Simulation summary

formula & space group & system & method & volume [Å³ per atom] & observed \\
\hline
Ta2Si3C5 & P3m1 & +0.75% uniaxial strain along [0001] & MACE-MPA-0 (machine-learned potential) & 11.9 & - \\
ThO2 & Fm-3m & -1% biaxial strain in the (001) plane & DFT-PBEsol & 14.1 & unstrained ThO2 (Fm-3m): volume 14.57 Å³/atom (diffraction) \\
Nb$_2$Ba$_4$O$_9$ & P6$_3$/m & - & DFT-PBEsol & 17.5 & - \\
RuZrN$_2$ & R$\bar{3}$m & - & PET-OMAD-S+D3(BJ) (machine-learned potential) & 10.1 & - \\
Ge$_3$Si$_5$C$_5$Sn$_3$ & R3m & +1.5% biaxial strain in the (0001) plane & PET-OMat-S (machine-learned potential) & 17.0 & - \\
Sb$_4$Si$_3$O$_{12}$ & I$\bar{4}$3d & - & DFT (LDA) & 13.6 & - \\
ReMo$_2$S$_6$ & P3m1 & +3% biaxial strain in the (0001) plane & PBE+D3(BJ) & 17.8 & - \\
ordered CrSe$_{0.5}$Te$_{0.5}$ & Pmn2$_1$ & +2.4% uniaxial strain along [100] & DFT-PBEsol & 19.4 & - \\
h-zirconium ruthenium phosphide & P$\bar{6}$2m & - & rev-vdW-DF2 & 15.4 & - \\
Zr$_2$AlKO$_6$ & Amm2 & - & SCAN & 17.8 & - \\
IrRu$_2$WO$_8$ & Imm2 & at 10 GPa & SevenNet-l3i5 (machine-learned potential) & 10.8 & - \\
B2 OsTi & - & - & PET-OMat-S (machine-learned potential) & 14.8 & volume 14.47 Å³/atom (diffraction) \\